With r2SCAN, we obtain for ZnTlAlSeS<sub>2</sub>Te (P1, no. 1) a hole mass (harmonic mean over directions) of 0.329 m_e, a highest zone-centre vibration of the computed cell of 424.8 cm⁻¹ and an energy of mixing from ZnTlAlSe3Te and ZnTlAlS3Te in the P1 structure of -1.055 meV/atom.

With r2SCAN, we obtain for Ga<sub>2</sub>AlN<sub>2</sub>P (P3m1, no. 156) (biaxially strained by +2% in the (11-20) plane) a density of states within about 0.2 eV of the Fermi level of 0.059 states/eV per atom, a Drude plasma energy (mean over directions) of 1.750 eV, a resistivity times mean free path, ρλ (mean over directions) of 101.0 10⁻¹⁶ Ω m², an energy relative to the unstrained cell of 10.08 meV/atom and a mean in-plane stress, positive in tension of 5.776 GPa.

With PBEsol, we obtain for arsenopyrite-type IrN<sub>2</sub> (under uniaxial strain of +2.4% in the [010] direction) an energy relative to the unstrained cell of 12.86 meV/atom and a uniaxial stress, positive in tension of 18.41 GPa.

Calculations on Cd3Zn3S5Te (P3m1) with PBEsol yield an energy of formation of -0.61 eV per atom.

With r2SCAN+D3(BJ), we obtain for TiMoS<sub>3</sub>Se (P3m1, no. 156) (uniaxially strained by +2.25% along [11-20], zero transverse strain) a density of states within about 0.2 eV of the Fermi level of 0.374 states/eV per atom, an energy relative to the unstrained cell of 5.314 meV/atom and a uniaxial stress, positive in tension of 3.844 GPa.

Calculations on Be<sub>2</sub>SnSiAs<sub>4</sub> (I-4, no. 82) (biaxially strained by -1.6% in the (110) plane) with r2SCAN+rVV10 yield a calculated smallest direct gap of 1.057 eV.

Calculations on Mo3W (Pm-3n) with PET-OMat-S (machine-learned potential) yield an energy of formation of 0.08 eV per atom.

Calculations on Al<sub>3</sub>InSnO<sub>8</sub> (Cm, no. 8) with PBEsol yield a volume of 11.7 Å³ per atom.

With vdW-DF-cx, we obtain for CdAu<sub>2</sub>Sn (Fm-3m, no. 225) a lowest optical phonon at the zone centre (negative if imaginary) of 72.21 cm⁻¹.

With SCAN, we obtain for MgCo<sub>2</sub>Al<sub>3</sub> (P4/mmm, no. 123) a calculated band gap of 0.00 eV.

Calculations on Tl3VSe4 (I-43m) (+4.5% biaxial strain in the (111) plane) with r2SCAN (remark: without LO-TO splitting) yield a top optical phonon of 373 cm⁻¹. In experiments on unstrained Tl3VSe4 (I-43m), the highest zone-centre phonon is 366 cm⁻¹ (at 300 K, by Raman spectroscopy).

With PBEsol, we obtain for Cu<sub>2</sub>GaBSe<sub>4</sub> (I-4, no. 82) an energy of formation of -0.28 eV per atom.

With r2SCAN, we obtain for In<sub>3</sub>Al<sub>3</sub>N<sub>5</sub>Sb (Cm, no. 8) a volume of 15.1 Å³ per atom.

With r2SCAN, we obtain for HfAgNiAl (P63mc) (on the lattice of HfPdNiAl) a density of states within about 0.2 eV of the Fermi level of 0.560 states/eV per atom.

With rVV10, we obtain for Bi2SeSTe (No. 8) a volume of 30.8 Å³ per atom.

With r2SCAN, we obtain for Pd<sub>2</sub>B (C2/m, no. 12) a mean distance from the Pd site to its first shell of neighbours of 2.631 Å.

With LDA, we obtain for Ga2Al2N3P (P3m1) a volume of 12.5 Å³ per atom.

With HISS, we obtain for BeZnTe<sub>2</sub> (I-42d, no. 122) (remark: without LO-TO splitting) a top optical phonon of 481 cm⁻¹.

With optB88-vdW, we obtain for LaTiC (Pmmn, no. 59) (keeping the LaScC lattice) a density of states within about 0.2 eV of the Fermi level of 1.092 states/eV per atom.

With HSE06, we obtain for Sc3LiIn3Si2 (P-62m) an energy of formation of -0.47 eV per atom.

With PBEsol, we obtain for Na<sub>2</sub>SnF<sub>6</sub> (P-31m, no. 162) (remark: without LO-TO splitting) a top optical phonon of 550 cm⁻¹.

Calculations on LuScZnIn (I4/mmm, no. 139) (biaxially strained by -3% in the (110) plane) with r2SCAN+SOC yield a density of states within about 0.2 eV of the Fermi level of 0.630 states/eV per atom, an energy relative to the unstrained cell of 10.40 meV/atom and a mean in-plane stress, positive in tension of -2.465 GPa.

Calculations on GaAlN<sub>2</sub> (Cm, no. 8) (uniaxially strained by +2.25% along [100], zero transverse strain) with r2SCAN yield a lowest optical phonon at the zone centre (negative if imaginary) of 158.8 cm⁻¹, a mean electronic relative permittivity of 4.830 and a long-wavelength refractive index (mean over directions) of 2.198. In experiments on Al0.5Ga0.5N (alloy, P63mc), the electronic permittivity is 4.4 (film, in the basal plane, infrared ellipsometry).

Calculations on LiAsF6 (Fm-3m) with LDA yield a volume of 12.5 Å³ per atom.

Calculations on LiOH (Ama2, no. 40) with PBEsol yield a volume of 7.6 Å³ per atom. Experimentally, LiOH (P4/nmm) has a volume of 9.08 Å³/atom (diffraction).

Calculations on Cu<sub>2</sub>VTeS<sub>3</sub> (Cm, no. 8) with HSE06+D3(BJ) yield a density of states within about 0.4 eV of the Fermi level of 0.291 states/eV per atom and an energy of mixing from Cu2VS4 and Cu2VTe4 in the P-42m structure of -32.41 meV/atom.

Calculations on WV<sub>5</sub>N<sub>3</sub> (P3m1, no. 156) with r2SCAN yield an energy of formation of -0.81 eV per atom.

With LDA, we obtain for Sc4SSeTe4 (Pm) a hole mass (harmonic mean over directions) of 0.235 m_e.

With PET-MAD-S 1.6 (machine-learned potential), we obtain for Rb<sub>4</sub>CsH<sub>5</sub> (R-3m, no. 166) a bulk modulus of 12 GPa.

Calculations on Be<sub>2</sub>Zn<sub>2</sub>TeSe<sub>3</sub> (Pm, no. 6) (biaxially strained by -1% in the (100) plane) with HSE06 yield a calculated smallest direct gap of 2.329 eV, an energy relative to the unstrained cell of 2.045 meV/atom and a mean in-plane stress, positive in tension of -1.493 GPa.

Calculations on YSc2In3N6 (P3m1) with r2SCAN yield a volume of 12.5 Å³ per atom.

With HSE06+D3(BJ), we obtain for SOI<sub>2</sub> (P2<sub>1</sub>/m, no. 11) (keeping the SOBr<sub>2</sub> lattice) a calculated smallest direct gap of 1.813 eV.